According to r2SCAN meta-GGA, monoclinic Ti2CrS4 [C2/m] has a mean atomic volume of 17.0 A^3/atom.

At the r²SCAN+U level, trigonal PuNiTlF6 [P-31c] shows a mean atomic volume of 18.7 A^3/atom.

According to r²SCAN+rVV10, Ba8PdO2 [C2/m] has a mean atomic volume of 49.4 A^3/atom.

At the r²SCAN+U level, trigonal Mo2VBaO8 [P-3m1] shows a mean atomic volume of 16.9 A^3/atom.

According to r2SCAN meta-GGA, cubic AlRuMnNb [F-43m] has a mean atomic volume of 14.8 A^3/atom.

At the r²SCAN+rVV10 level, trigonal ScCdRbCl6 [P-31c] shows a mean atomic volume of 30.2 A^3/atom.

According to r2SCAN meta-GGA, orthorhombic Ga2Sr3Ba [Pmc21] has a mean atomic volume of 39.2 A^3/atom.

At the r2SCAN meta-GGA level, Ta2Rh4Zn3 [C2/m] shows a mean atomic volume of 14.5 A^3/atom.

At the r²SCAN+rVV10 level, Na3CuSe2 [R-3c] shows a mean atomic volume of 24.4 A^3/atom.

According to r²SCAN+rVV10, tetragonal PtTe [P42/mmc] has a mean atomic volume of 26.1 A^3/atom. As measured, PtTe (P63/mmc) has a volume of 19.93 Å³/atom (diffraction).

At the r²SCAN+rVV10 level, orthorhombic ScTe3 [Cmcm] shows a mean atomic volume of 28.0 A^3/atom.

According to r2SCAN meta-GGA, orthorhombic Zn4IrNiLa2 [Amm2] has a mean atomic volume of 19.2 A^3/atom.

At the r2SCAN meta-GGA level, rhombohedral Ga2IrSr [R-3m] shows a mean atomic volume of 21.8 A^3/atom.

According to r²SCAN+U, Sr3CoRhO6 [C2/c] has a mean atomic volume of 13.4 A^3/atom.

According to r2SCAN meta-GGA, spinel Rh4FeCuS8 [F-43m] has a mean atomic volume of 17.1 A^3/atom.

According to r²SCAN+rVV10, monoclinic Th2YCs3S6 [C2/m] has a mean atomic volume of 29.5 A^3/atom.